We ran HSEsol on Y<sub>2</sub>SiSe in P4/mmm, no. 123 and found that its K<sub>0</sub> is 81 GPa.
We ran PET-OMAD-S (machine-learned potential) on Ga<sub>2</sub>AlPN<sub>2</sub> in Imm2, no. 44 and found that its K<sub>0</sub> is 136 GPa.
When MgGeO<sub>3</sub> in C2/m, no. 12 is calculated with PBEsol, the K<sub>0</sub> is 125 GPa. When MgGeO3 (ilmenite, R-3) is measured, the bulk modulus is 195 GPa (powder, isothermal, diamond anvil cell XRD).
We ran r2SCAN on cotunnite SrF<sub>2</sub> and found that its K<sub>0</sub> is 75 GPa. In the lab, it shows a bulk modulus of 74 GPa (powder, diamond-anvil X-ray diffraction).
When Ta<sub>2</sub>AuAl in P4/mmm, no. 123 is calculated with PET-OMat-S (machine-learned potential), the K<sub>0</sub> is 168 GPa.
When TaTiN in P31m, no. 157 is calculated with PBEsol, the K<sub>0</sub> is 260 GPa.
When Pb<sub>5</sub>Au<sub>2</sub>O<sub>8</sub> in I4/mmm, no. 139 is calculated with PBEsol, the K<sub>0</sub> is 97 GPa.
We ran SevenNet-0 (machine-learned potential) on BaMnSb in P4/nmm, no. 129 (remark: not the ground state) and found that its K<sub>0</sub> is 34 GPa.
When In3PAsN in Imm2 is calculated with PBEsol, the K<sub>0</sub> is 77 GPa.
We ran PBEsol on ordered HgS<sub>0.6</sub>Te<sub>0.4</sub> in Imm2, no. 44 and found that its K<sub>0</sub> is 50 GPa.
We ran PBEsol on Nb<sub>2</sub>IrRh in P4/mmm, no. 123 and found that its K<sub>0</sub> is 261 GPa.
When SrZnGaGe<sub>2</sub> in I-4m2, no. 119 is calculated with HSE06, the K<sub>0</sub> is 55 GPa.
We ran MACE-MPA-0 (machine-learned potential) on TiPtNiZn in I-4m2 and found that its K<sub>0</sub> is 179 GPa.
When Na<sub>2</sub>YAgI<sub>5</sub>Br in P1, no. 1 is calculated with MACE-MPA-0 (machine-learned potential), the K<sub>0</sub> is 9 GPa.
When Rb<sub>4</sub>HgP<sub>2</sub> in R-3m, no. 166 is calculated with PBEsol, the K<sub>0</sub> is 16 GPa.
When AuBGeO4 in I-4 is calculated with PBEsol, the K<sub>0</sub> is 135 GPa.
When RbAgH<sub>2</sub>Cl<sub>4</sub> in I222, no. 23 is calculated with PBEsol, the K<sub>0</sub> is 13 GPa.
When SrPd2Sn2 in C2/m is calculated with MACE-MPA-0 (machine-learned potential), the K<sub>0</sub> is 55 GPa.
When NaGaPbO4 in I-4 is calculated with LDA (remark: doubtful: it relaxed to a cell whose proportions differ from the given one's by over 8%), the K<sub>0</sub> is 36 GPa.
We ran PET-OMat-S (machine-learned potential) on GaAl<sub>4</sub>As<sub>4</sub>Bi in I-4m2, no. 119 and found that its K<sub>0</sub> is 57 GPa.
When MnRhPtAl in F-43m, no. 216 is calculated with HSE06 (remark: doubtful: the cell is unstable against strain in DFT), the K<sub>0</sub> is 188 GPa.
We ran SevenNet-0 (machine-learned potential) on MoPtNi2 in Pmm2 and found that its K<sub>0</sub> is 227 GPa.
We ran PBEsol on Ti<sub>4</sub>C<sub>2</sub>SbP in P-6m2, no. 187 and found that its K<sub>0</sub> is 170 GPa.
We ran PBEsol on Ba<sub>5</sub>Sb<sub>2</sub>OS in P4/mmm, no. 123 and found that its K<sub>0</sub> is 39 GPa.